DFT results

We ran GGA-PBEsol on RhIrMo4Nb2 (space group No. 6) and found that its volume is 16 Å³ per atom. We ran PET-MAD-S 1.6 (machine-learned potential) on PdRb2F3Cl (space group No. 38) and found that its volume is 22 Å³ per atom. When CuScCaSrO6 (space group No. 216) is calculated with GGA-PBEsol, the volume is 12 Å³ per atom. When TiNaCs2Br6 (space group No. 225) is calculated with GGA-PBEsol, the volume is 32 Å³ per atom. We ran GGA-PBEsol on Al2Ge2O7 (space group Fd-3m) and found that its volume is 9 Å³ per atom. Experimentally, Al2Ge2O7 (C2/c) has a volume of 11.39 Å³/atom (diffraction). We ran GGA-PBEsol on LaYO2 (space group R-3m) and found that its volume is 20 Å³ per atom. We ran GGA-PBEsol on Cd2BiSbO6 (space group R3) and found that its volume is 14 Å³ per atom. We ran MACE-MPA-0 (machine-learned potential) on Ni2PdPtSi2Ge2 (space group No. 6) and found that its volume is 14 Å³ per atom. We ran GGA-PBEsol on SnGe2Si3N8 (space group Cc) and found that its volume is 12 Å³ per atom. We ran LDA on Sc2CSe (space group No. 160) and found that its volume is 20 Å³ per atom. We ran PET-OMAD-S+D3(BJ) (machine-learned potential) on MgCdSSe (space group Pmn21) and found that its volume is 24 Å³ per atom. When ordered Hg0.25Mg0.75Te (space group No. 25) is calculated with PET-OMat-S (machine-learned potential), the volume is 35 Å³ per atom.